DFT results

formula  symmetry  system  theory  result  lab value
KRbC₂O₂  Cmcm  uniaxial strain ε = -3% along [010]  DFT (r2SCAN)  E(ε) − E(0) 5.352 meV/atom; tension-positive uniaxial stress -3.187 GPa  -
pyrite-type PtBi2  Pa-3  -  rev-vdW-DF2  cell volume per atom 27.0 Å³ per atom  volume 25.08 Å³/atom (diffraction)
Pd₂Ni₂Co  I4/mmm  -  MACE-MPA-0 (machine-learned potential)  cell volume per atom 12.9 Å³ per atom  -
Pd₂Ba₂TeSeO₁₂  C2  -  DFT (r2SCAN)  electron band mass 1.62 mₑ  -